Calculated properties

According to r2SCAN meta-GGA, Mo2Ta2CN (I-4m2) has an energy of formation of -0.5 eV per atom.

At the PET-OMat-S (machine-learned potential) level, the (110) surface plane of TiGeSi (F222) (8.5 Å thick) shows a surface energy of 1.8 J/m².

At the DFT-LDA level, the (010) surface of CaC2-II (C2/c) (4.1 Å film) shows a calculated band gap of 3.2 eV.

At the DFT (PBE) level, ordered InAs0.25Sb0.5P0.25 (Pm) shows a mean distance from Sb to its 4 nearest neighbours of 2.824 Å and a mean distance from P to its 4 nearest neighbours of 2.660 Å.

At the DFT (PBEsol) level, the (010) surface plane of ordered NbAs0.5P0.5 (Imm2) (3.4 Å thick) shows an electron affinity of 4.9 eV.

At the DFT (PBEsol) level, the (110) surface plane of Ga2ZrSc (Pmmm) (4.8 Å thick) shows a density of states within about 0.2 eV of the Fermi level of 1.005 states/eV per atom.

At the PBE+D3(BJ) level, the (001) surface plane of AgKSiO3 (C2/c) (10.0 Å thick) shows an ionization potential of 3.9 eV.

At the DFT-LDA level, the (110) surface plane of AlAs (10.0 Å thick) shows a calculated smallest direct gap of 1.241 eV. In experiments on bulk AlAs (zincblende, F-43m), the smallest direct gap is 3.02 eV (300 K, earlier measurement quoted from literature).